{"compound": "hcp Ni", "space_group": "P63/mmc", "system": "uniaxial ε_[1-100] = +1.6%, ε⊥ = 0", "method": "MACE-MPA-0 (machine-learned potential)", "lowest optical phonon at the zone centre (negative if imaginary) [cm⁻¹]": 132.3}
{"compound": "AuGaSTe", "space_group": "R3m", "method": "PBE", "remark": "doubtful", "lattice constant c [Å]": 20.64, "mean distance from the Ga site to its first shell of neighbours [Å]": 2.288}
{"compound": "omeiite (OsAs2)", "system": "+1.5% (010) biaxial strain", "method": "MACE-MPA-0 (machine-learned potential)", "energy relative to the unstrained cell [meV/atom]": 9.102, "mean in-plane stress, positive in tension [GPa]": 5.550}
{"compound": "Ga5Ba", "space_group": "P6/mmm", "method": "PBEsol", "lowest optical phonon at the zone centre (negative if imaginary) [cm⁻¹]": 60.53}
{"compound": "Li4NBr", "space_group": "P-43m", "method": "PBEsol", "mean electron mass [electron masses]": 0.28}
{"compound": "NbMoVO6", "space_group": "Cm", "method": "PET-OMat-S (machine-learned potential)", "volume [Å³ per atom]": 13}
{"compound": "tetragonal perovskite RuSrO3", "space_group": "I4/mcm", "method": "PBEsol", "density of states within about 0.2 eV of the Fermi level [states/eV per atom]": 0.530, "spin polarisation near the Fermi level [%]": -20.18, "largest spin moment on one atom [μB]": 0.868, "observed": "RuSrO3 (perovskite, Pnma): ordered moment 1.4 μB (for Ru, neutron diffraction)"}
{"compound": "GaInHgTe4", "space_group": "Aem2", "method": "WC", "remark": "doubtful: it includes the strain energy of another functional's geometry", "energy of formation [eV per atom]": -0.3}
{"compound": "Ti2ZrHfSi4", "space_group": "Pm", "method": "SevenNet-0 (machine-learned potential)", "bulk modulus [GPa]": 140}
{"compound": "GeSb2Te4", "system": "2D form, +2% equibiaxial in-plane strain", "method": "PBEsol", "remark": "doubtful", "electron affinity [eV]": 4.5}
{"compound": "GaInMn6C2", "space_group": "P4/mmm", "method": "WC", "remark": "doubtful: it includes the strain energy of another functional's geometry", "energy of formation [eV per atom]": -0.1}
{"compound": "HfO2", "space_group": "P42/nmc", "method": "PBE+D3(BJ)", "volume [Å³ per atom]": 11, "observed": "HfO2 (P21/c): volume 11.53 Å³/atom (diffraction)"}